Computed values

We ran HISS+SOC on trigonal barium cadmium nitride (BaCd2N2) (P-3m1, No. 164) and found that its calculated direct band gap is 1.277 eV.
When tetragonal CuIn3P2S2 (P-4m2, No. 115) is calculated with HSE12s, the calculated direct band gap is 1.306 eV, the Hill shear modulus is 31.42 GPa, the VRH-averaged elastic modulus E is 81.71 GPa, the c11 is 124.0 GPa, the c12 is 31.69 GPa and the c13 is 53.99 GPa.
We ran DFT-PBEsol on monoclinic Ba2Cu2SSeTe (Cm, No. 8) (biaxial ε_∥ = +1%, (001) plane) (remark: without LO-TO splitting) and found that its highest-frequency Γ mode without LO–TO splitting is 266 cm-1.
When rhombohedral hafnium niobium selenide (Hf2NbSe6) (R-3, No. 148) is calculated with rVV10, the DOS within ~0.2 eV of E_F is 0.518 states/eV per atom, the Hill shear modulus is 24.46 GPa, the VRH-averaged elastic modulus E is 60.39 GPa, the c11 is 110.6 GPa, the c12 is 23.90 GPa and the c13 is 13.14 GPa.
We ran rVV10 on rhombohedral cobalt rhodium oxide (CoRh3O8) (R-3m, No. 166) (remark: doubtful: the cell and its end members may not have kept one structure) and found that its alloy formation enthalpy from the R-3m parent compounds CoO2 and RhO2 is 13.21 meV/atom.
We ran DFT (LDA) on tetragonal Ta-Au compound TaAu (P4/nmm, No. 129) (2/2 SL) and found that its heat of formation is -0.11 eV per atom.
When InAlTe3 (Cc) is calculated with DFT-PBEsol, the V/N is 33.1 Å^3/atom.
When monoclinic PSbSiZn (Cc, No. 9) (biaxial ε_∥ = -0.75%, (001) plane) is calculated with DFT-PBEsol, the strain energy per atom is 0.861 meV/atom and the average in-plane stress (tensile positive) is -0.828 GPa.
We ran DFT-PBEsol on Y4LiZn (P4/mmm) and found that its c33 is 61.81 GPa, its c44 is 37.58 GPa, its Voigt-Reuss-Hill Poisson ratio ν_VRH is 0.245, its longitudinal sound speed in the polycrystalline material is 4.155 km/s, its polycrystalline transverse sound velocity is 2.416 km/s and its θ_D from the mean sound velocity is 269.9 K.
We ran DFT-r2SCAN on Ca2MgBiAs (Cmc21) and found that its heat of formation is -1.06 eV per atom.
When Sn3SeS5 (R3) (-2.25% uniaxial strain along [11-20]) is calculated with PET-OMAD-S+D3(BJ) (machine-learned potential), the softest optical mode frequency at q = 0 (negative if unstable) is 67.42 cm-1.
We ran MS1 on orthorhombic Ta-Nb compound TaNb2 (Cmmm, No. 65) and found that its DOS within ~0.2 eV of E_F is 1.431 states/eV per atom.
When monoclinic Ag2Ba2S5Sc2Se (Cm, No. 8) is calculated with TM, the calculated band-gap energy is 0.64 eV.
When orthorhombic barium strontium zinc phosphide (BaSrZnP2) (Cmc21, No. 36) is calculated with DFT-HSE06, the calculated band-gap energy is 1.34 eV.
We ran AM05 on rhombohedral CMgN2 (R-3m, No. 166) and found that its calculated band-gap energy is 3.75 eV.
We ran DFT-PBEsol on L12 Fe3Ge and found that its DOS within ~0.2 eV of E_F is 0.766 states/eV per atom, its mean carrier speed at the Fermi energy is 2.337 10⁵ m/s, its spin polarization near E_F is -65.12 % and its maximum atom-resolved spin moment is 2.111 μB. When it is measured, the ordered moment is 2.2 μB (for Fe, magnetization and Mossbauer spectroscopy).